Calculated properties

Task: estimate the SevenNet-l3i5 (machine-learned potential) result for lanthanum scandate (P3m1, no. 156) (remark: without LO-TO splitting).
Answer: highest phonon wavenumber at q = 0 (without LO–TO splitting) 559 1/cm

Q: What does PBE+D3(BJ) give for BiSbSTe2 (R3m, no. 160)?
A: The mean atomic volume is 29.4 Å³/atom.

Q: What does PBE+U give for MnCu2O3 (manganese copper oxide) (Pmmn, no. 59)?
A: The mean atomic volume is 11.2 Å³/atom.

Task: estimate the r²SCAN result for Hf2ZrNbO8 (hafnium zirconium niobium oxide) (P-4m2, no. 115) (uniaxial strain ∥ [110]: +1.5%) (remark: doubtful: the average over energy may be far from the value at the Fermi level itself, and can even change the other way).
Answer: average DOS within approximately ±0.4 eV of the Fermi level 0.255 states/eV per atom

Q: What does SevenNet-l3i5 (machine-learned potential) give for GeSiO4 (Pmma, no. 51)?
A: The formation enthalpy is -2.13 eV/atom.

Q: What does PBE give for beta-germanium nitride (ε_biax = +0.75% in the (0001) plane)?
A: The computed electronic band gap is 1.99 eV.

Q: What does r²SCAN give for KLaTi2O6 (potassium lanthanum titanium oxide) (Fm-3m, no. 225) (with the lattice vectors of KLaHf2O6)?
A: The ν (Hill average) is 0.190, the speed of sound (longitudinal, polycrystalline) is 6.493 km s⁻¹, the isotropic aggregate VS is 4.016 km s⁻¹ and the Debye characteristic temperature from elastic data is 548.8 K.

Q: What does WC give for ScPb2TaO6 (scandium lead tantalum oxide) (Amm2, no. 38) (uniaxial strain ∥ [001]: +1%)?
A: The mean atomic volume is 13.6 Å³/atom.

Q: What does revPBE+D3(BJ) give for calcium hydride bromide (P4/nmm, no. 129) (under biaxial strain of +2% in the (001) plane, other dimensions fixed) (remark: doubtful: it relaxed to a cell whose proportions differ from the given one's by over 8%; without LO-TO splitting)?
A: The highest phonon wavenumber at q = 0 (without LO–TO splitting) is 987 1/cm.

Task: estimate the PBE result for BaIr2Bi2 intermetallic (I4/mmm, no. 139).
Answer: average DOS within approximately ±0.2 eV of the Fermi level 0.579 states/eV per atom

Q: What does vdW-DF-cx give for Pb2GaVO6 (lead gallium vanadium oxide) (P4/mmm, no. 123) (remark: doubtful: the k-mesh, or the interpolation on it, may be too coarse)?
A: The average DOS within approximately ±0.2 eV of the Fermi level is 0.054 states/eV per atom.

Task: estimate the r²SCAN result for ScHf5 intermetallic (P-62m, no. 189) (3 GPa).
Answer: average DOS within approximately ±0.2 eV of the Fermi level 0.591 states/eV per atom

Task: estimate the PBE+D3(BJ) result for ice VIII (H2O) (I41/amd) (-1% biaxial strain in the (001) plane).
Answer: lattice parameter along the a axis 4.653 Å, c lattice constant 6.798 Å, density 1.626 g/cm3, average nearest-neighbour interatomic distance 0.991 Å and relative change in the (001) interplanar spacing 0.448 %
In experiments on H2O (ice VIII, I41/amd), a = 4.8, c = 6.99 Å (110 K, metastable at atmospheric pressure). In experiments on unstrained H2O (ice VIII, I41/amd), the density is 1.5 g/cm³ (110 K).

Task: estimate the optB86b-vdW result for WMoS4 (tungsten molybdenum sulfide) (P-3m1, no. 164).
Answer: computed smallest valence-to-conduction band gap at the same k-point 1.501 eV
Experimentally, Mo0.5W0.5S2 (alloy, 2H, P63/mmc) has a smallest direct gap of 1.94 eV (80 K, reflectance spectroscopy).

Q: What does PBE+D3(BJ) give for VSnS3Se (P3m1)?
A: The magnetic moment per atom is 0.18 μB per atom.

Q: What does PBE+D3(BJ) give for platinum ditelluride (P-3m1, no. 164) (ε_biax = -2% in the (10-10) plane)?
A: The mean atomic volume is 23.5 Å³/atom.
Experimentally, unstrained PtTe2 (P-3m1) has a volume of 24.43 Å³/atom (diffraction).

Task: estimate the PBEsol result for Hf2TiC3 (P2/m).
Answer: lattice parameter along the a axis 5.527 Å, length of lattice vector b 3.195 Å, c lattice constant 7.816 Å, density 10.61 g/cm3, average nearest-neighbour interatomic distance 2.236 Å and angle between the a and c axes of the conventional cell 90.05 degrees

Task: estimate the MS2 result for NbAs (I41md).
Answer: mean atomic volume 17.4 Å³/atom
In experiments on it, the volume is 17.39 Å³/atom (diffraction).

Task: estimate the optB88-vdW result for W2MoReTe8 (tungsten molybdenum rhenium telluride) (Pm, no. 6) (remark: doubtful: it includes the strain energy of another functional's geometry).
Answer: formation enthalpy -0.06 eV/atom

Q: What does GW (G0W0@PBE) give for Hf2SnO6 (hafnium tin oxide) (P-3m1, no. 164)?
A: The computed smallest valence-to-conduction band gap at the same k-point is 4.445 eV.

Task: estimate the GFN1-xTB (tight binding) result for Ga2PAs (P3m1, no. 156) (remark: without LO-TO splitting).
Answer: highest phonon wavenumber at q = 0 (without LO–TO splitting) 301 1/cm

Task: estimate the PBEsol result for CsKMnF4 (cesium potassium manganese fluoride) (I4mm, no. 107).
Answer: me* 0.48 m_0

Task: estimate the PBE result for LaSi2NbO8 (I-4m2, no. 119) (ε_biax = +2.4% in the (100) plane).
Answer: computed electronic band gap 2.01 eV

Q: What does PBE+D3(BJ) give for VSn3S4Se4 (P-3m1) (-2% uniaxial strain along [1-100])?
A: The average Poisson strain is 0.656 %.